Simulation summary

Ga2SeTe2 (Imm2) / PET-OMAD-S+D3(BJ) (machine-learned potential) / K0 36 GPa; vs experimental value: Ga2SeTe2 (defect zincblende, aperiodic 2D vacancy structures, F-43m): bulk modulus 38 GPa (powder, 300 K, high-pressure X-ray diffraction in diamond anvil cell)
NbW₅Mo₂ (P4/mmm, #123) / GGA-PBEsol / K0 296 GPa
Zr2CoGe (P21/m) / PET-OMat-S (machine-learned potential) / K0 130 GPa
Co₂NiAg₃ (P3m1, #156) / MACE-MPA-0 (machine-learned potential) / K0 123 GPa
RbNaRhF₆ (P312, #149) / SevenNet-0 (machine-learned potential) / K0 20 GPa
VPdS₂ (P6̄m2, #187) / HSE / K0 125 GPa
MnFe₅Ni₆ (Cmmm, #65) / GGA-PBEsol / K0 192 GPa
full-Heusler Co₂FeSi / DFT-LDA / K0 255 GPa
BaPtBiO₆ (P3̄1c, #163) / SevenNet-l3i5 (machine-learned potential) / K0 74 GPa
CsRbOsO₄ (I4̄, #82) / GGA-PBEsol / K0 15 GPa
Fr2AsOF5 (I4mm) / DFT-LDA / K0 24 GPa
ThCr2Ge2 (I4/mmm) / MACE-MPA-0 (machine-learned potential) / K0 106 GPa
SrHSeBr (P6₃mc, #186) / GGA-PBEsol / K0 20 GPa
TlVN₂ (Fd3̄m, #227) / HSE / K0 124 GPa
C₁₄H₁₂F₄Br₂N₂ (P2₁/c, #14) / PET-MAD-S 1.6+D3(BJ) (machine-learned potential) / K0 9 GPa
NbPt₆Ga (P4/mmm, #123) / r²SCAN / K0 251 GPa
L10 martensite FeNi₂Ga / PET-OMat-S (machine-learned potential) / K0 163 GPa
RhPt₅ (Cmmm, #65) / HSE / K0 278 GPa
LaRu₂Zn₂C (P4/mmm, #123) / r²SCAN / K0 157 GPa
Cs₂InBr₅ (P4/mmm, #123) / GGA-PBEsol / K0 11 GPa
Mg₃Ru₂In₂ (R3̄m, #166) / r²SCAN / K0 90 GPa
Nb₂MnIn (P4/mmm, #123) / MACE-MPA-0 (machine-learned potential) / K0 131 GPa
RbKS (Pnma, #62) / GGA-PBEsol / K0 20 GPa
TiVGe (I4/mmm, #139) / MACE-MPA-0 (machine-learned potential) / K0 151 GPa